First-principles data

When GaZnAg in I4mm is calculated with r²SCAN, the volume per atom is 16.3 Å³/atom.

We ran r²SCAN on Y2Fe2Ni15 in R-3m and found that its volume per atom is 12.4 Å³/atom.

We ran r²SCAN on ZnTi4PN2 in P-6m2 and found that its volume per atom is 12.6 Å³/atom.

We ran r²SCAN+rVV10 on NH4AuI3 in P-1 and found that its volume per atom is 21.4 Å³/atom.

When K4CeY3S8 in R-3m is calculated with r²SCAN+rVV10, the volume per atom is 26.1 Å³/atom.

We ran r²SCAN+U on SrCoCmO4 in I4mm and found that its volume per atom is 12.3 Å³/atom.

When La7Al in Fm-3m is calculated with r²SCAN, the volume per atom is 33.1 Å³/atom.

When BaTeSe in C2 is calculated with r²SCAN+rVV10, the volume per atom is 36.8 Å³/atom.

We ran r²SCAN+rVV10 on Na2N8H27P3 in P21/m and found that its volume per atom is 9.4 Å³/atom. Experiment gives it a volume of 10.16 Å³/atom (123 K, diffraction).

We ran r²SCAN on CaPd12 in P6/mmm and found that its volume per atom is 16.4 Å³/atom.

When Tl3Na2RbI6 in C2/m is calculated with r²SCAN+rVV10, the volume per atom is 40.1 Å³/atom.

When UCr2Tl2Se6 in C2/m is calculated with r²SCAN+rVV10, the volume per atom is 26.5 Å³/atom.